DFT results

1. cubic intermetallic TaTiWMo (F-43m, no. 216): DFT (PBEsol) ΔHf -0.1 eV/atom
2. rhombohedral yttrium scandium oxide YScO3 (R3c, no. 161): hybrid DFT (HSE06) computed electronic band gap 6.3 eV [observed: YScO3 (phase not stated): band gap 5.8 eV (film, co-sputtered on Ge)]
3. trigonal NbMoSe3Te (P3m1, no. 156): rVV10 density of states within about 0.2 eV of the Fermi energy 0.562 states/eV per atom, Hill-averaged shear modulus GH 24.11 GPa, aggregate Young's modulus Y (VRH) 61.62 GPa, C11 133.8 GPa, C12 39.31 GPa, C13 15.22 GPa
4. HfZrPd2 (Pmmm): DFT (PBEsol) density of states within about 0.2 eV of the Fermi energy 0.875 states/eV per atom, Fermi-surface average of vF 4.248 10⁵ m/s, ρ0λ averaged over transport directions 8.325 10⁻¹⁶ Ω m²
5. Hf2MoN (Immm): hybrid DFT (HSE06) V/N 16 Å³/atom
6. GaAl2Sb3 (P3m1): PET-OMAD-S (machine-learned potential) V/N 29 Å³/atom
7. BaMgGe (F-43m): DFT (PBEsol) V/N 32 Å³/atom [observed: BaMgGe (P4/nmm): volume 28.42 Å³/atom (diffraction)]
8. β-MoB2 (R-3m, no. 166), external pressure of 5 GPa: DFT (PBEsol) wavenumber of the lowest-lying optical phonon at the Brillouin zone centre (negative if imaginary) 198.2 cm-1
9. CaC2-type BaO2, -3% biaxial strain parallel to (110): DFT (r2SCAN) wavenumber of the lowest-lying optical phonon at the Brillouin zone centre (negative if imaginary) 135.9 cm-1
10. monoclinic yttrium cobalt rhodium germanide Y2CoRh2Ge (C2/m, no. 12): hybrid DFT (HSE06) V/N 17 Å³/atom
11. Ba2SrCaS4 (P2/m): DFT (PBEsol) static k value 14
12. tetragonal intermetallic WNb2Al (P4/mmm, no. 123): hybrid DFT (HSE06) computed electronic band gap 0.0 eV
13. YTi2TaO8 (I-4m2): MACE-MPA-0 (machine-learned potential) C44 8.69 GPa, Voigt-Reuss-Hill Poisson ratio ν_VRH 0.409, longitudinal sound velocity vl (polycrystalline) 6.635 km/s, S-wave velocity of the polycrystalline material 2.607 km/s, Debye temperature from elastic constants 376.6 K
14. ZnAl2O4 spinel (Fd-3m, no. 227): vdW-DF ΔHf -2.8 eV/atom [observed: formation enthalpy -2071.1 kJ/mol (cubic, 298 K)]
15. AlRh2NiC (P4/mmm): DFT (r2SCAN) V/N 12 Å³/atom
16. rhombohedral Zr2SSeTe2 (R3m, no. 160): DFT (PBEsol) computed electronic band gap 0.2 eV
17. trigonal Mg2STe (P3m1, no. 156), external pressure of 1 GPa: PBE0 computed lowest direct band-gap energy E_dir 3.070 eV
18. orthorhombic PbMg2ZnSeTe3 (Amm2, no. 38), lattice fixed to that of HgMg2ZnSeTe3: LAK computed electronic band gap 0.0 eV
19. K3Na6As2P (Immm), -3% biaxial strain in the (010) plane: DFT (r2SCAN) wavenumber of the lowest-lying optical phonon at the Brillouin zone centre (negative if imaginary) 70.45 cm-1
20. orthorhombic tin zinc selenide SnZn4Se5 (Imm2, no. 44): hybrid DFT (HSE06) lattice parameter a 4.059 Å, b lattice parameter 21.79 Å, lattice parameter c 5.781 Å, calculated density 5.034 g cm⁻³, average nearest-neighbor distance 2.506 Å
21. rhombohedral niobium nitride Nb3N (R-3c, no. 167): DFT (PBEsol) density of states within about 0.2 eV of the Fermi energy 0.693 states/eV per atom
22. cubic intermetallic CaYZn4 (F-43m, no. 216): DFT (PBEsol) wavenumber of the lowest-lying optical phonon at the Brillouin zone centre (negative if imaginary) 113.7 cm-1, λ 0.374, electronic mean free path at room temperature 6.771 nm
23. cubic intermetallic AuCu4In (F-43m, no. 216): DFT-LDA density of states within about 0.2 eV of the Fermi energy 0.383 states/eV per atom
24. CrSi2 (Fddd): GAM bulk modulus 277 GPa [observed: CrSi2 (P6222): bulk modulus 172 GPa (single crystal)]